Crystal & Symmetry & System & experiment & Functional & Result \\
\hline
CsF7Mn2Rb2 & I4/mmm & - & - & PBE+U & lattice parameter along the a axis 4.350 Å; lattice parameter c 22.84 Å \\
Ba3O9Ti2Zr & Pmm2 & -1% uniaxial deformation along [001] & - & r2SCAN meta-GGA & lattice parameter along the a axis 4.085 Å; unit-cell parameter b 12.13 Å; lattice parameter c 4.117 Å; mass per unit volume 6.047 g/cm3; average nearest-neighbor distance ⟨dNN⟩ 2.126 Å; minimum first-shell distance around O 1.837 Å \\
orthorhombic TiNiSi & Pnma & -1% biaxial strain in the (001) plane & TiNiSi (Pnma): a = 6.148, b = 3.67, c = 7.017 Å (diffraction, on the paper's own axes) & DFT (PBEsol) & lattice parameter along the a axis 6.030 Å; unit-cell parameter b 3.590 Å; lattice parameter c 7.000 Å; mass per unit volume 5.902 g/cm3; average nearest-neighbor distance ⟨dNN⟩ 2.364 Å; minimum first-shell distance around Ni 2.276 Å \\
Ca2ClN & R-3m & -1% uniaxial deformation along [0001] & unstrained Ca2ClN (R-3m): a = 3.666, c = 19.711 Å & DFT (PBEsol) & lattice parameter along the a axis 3.620 Å; lattice parameter c 19.39 Å; mass per unit volume 2.934 g/cm3; average nearest-neighbor distance ⟨dNN⟩ 2.539 Å; minimum first-shell distance around Cl 2.906 Å; longest Cl bond length in the first coordination shell 2.906 Å \\
IrWO5 & I4mm & - & - & DFT (PBEsol) & lattice parameter along the a axis 5.255 Å; lattice parameter c 8.658 Å; mass per unit volume 6.334 g/cm3; average nearest-neighbor distance ⟨dNN⟩ 1.852 Å \\
HfN5Zr4 & R-3m & - & - & DFT (PBE) & lattice parameter along the a axis 3.237 Å; lattice parameter c 39.81 Å; mass per unit volume 8.457 g/cm3; average nearest-neighbor distance ⟨dNN⟩ 2.281 Å; minimum first-shell distance around Hf 2.258 Å; longest Hf bond length in the first coordination shell 2.258 Å \\
CoHfNiSi2 & I-4m2 & - & - & DFT (PBEsol) & lattice parameter along the a axis 3.691 Å; lattice parameter c 9.673 Å; mass per unit volume 8.879 g/cm3; average nearest-neighbor distance ⟨dNN⟩ 2.362 Å; minimum first-shell distance around Co 2.240 Å; longest Co bond length in the first coordination shell 2.240 Å \\
AsIn4PSb2 & Pm & - & - & r2SCAN meta-GGA & lattice parameter along the a axis 7.694 Å; unit-cell parameter b 4.442 Å; lattice parameter c 7.713 Å; mass per unit volume 5.401 g/cm3; average nearest-neighbor distance ⟨dNN⟩ 2.655 Å; angle between the a and c axes of the conventional cell 109.4 degrees \\
GaB5N5P & P3m1 & +2.4% biaxial strain in the (0001) plane & - & DFT (PBE) & lattice parameter along the a axis 2.846 Å; lattice parameter c 13.90 Å; mass per unit volume 3.826 g/cm3; average nearest-neighbor distance ⟨dNN⟩ 1.631 Å; minimum first-shell distance around P 1.834 Å; longest P bond length in the first coordination shell 1.969 Å \\
Cr3F6NaO2 & P21/c & - & - & PBE+U & lattice parameter along the a axis 5.667 Å; unit-cell parameter b 4.794 Å; lattice parameter c 10.46 Å; angle between the a and c axes of the conventional cell 97.40 degrees \\
GdEuP6 & C2/m & - & - & PBE+U & lattice parameter along the a axis 11.25 Å; unit-cell parameter b 7.465 Å; lattice parameter c 8.223 Å; angle between the a and c axes of the conventional cell 107.4 degrees \\
CaO6SrTi2 & Cmcm & (010) plane strained biaxially by -0.75% & - & DFT (PBEsol) & lattice parameter along the a axis 7.632 Å; unit-cell parameter b 7.770 Å; lattice parameter c 7.660 Å; mass per unit volume 4.670 g/cm3; average nearest-neighbor distance ⟨dNN⟩ 2.056 Å; minimum first-shell distance around Ti 1.947 Å \\
Pb3WO5BrCl & Cmcm & - & - & r2SCAN meta-GGA & lattice parameter along the a axis 5.650 Å; unit-cell parameter b 13.29 Å; lattice parameter c 11.19 Å; mass per unit volume 7.907 g/cm3; average nearest-neighbor distance ⟨dNN⟩ 2.245 Å; minimum first-shell distance around Br 3.110 Å \\
CoGd2Si3 & P6/mmm & - & - & PBE+U & lattice parameter along the a axis 8.018 Å; lattice parameter c 4.081 Å \\
ZrNbN2 & P4/mmm & - & - & DFT (PBEsol) & lattice parameter along the a axis 3.152 Å; lattice parameter c 4.455 Å; mass per unit volume 7.961 g/cm3; average nearest-neighbor distance ⟨dNN⟩ 2.227 Å; minimum first-shell distance around Nb 2.227 Å; longest Nb bond length in the first coordination shell 2.229 Å \\
CoCuNb2 & P4/mmm & -1% uniaxial deformation along [110] & - & DFT (PBE) & lattice parameter along the a axis 2.763 Å; lattice parameter c 7.676 Å; mass per unit volume 8.739 g/cm3; average nearest-neighbor distance ⟨dNN⟩ 2.678 Å; minimum first-shell distance around Co 2.650 Å; longest Co bond length in the first coordination shell 2.763 Å \\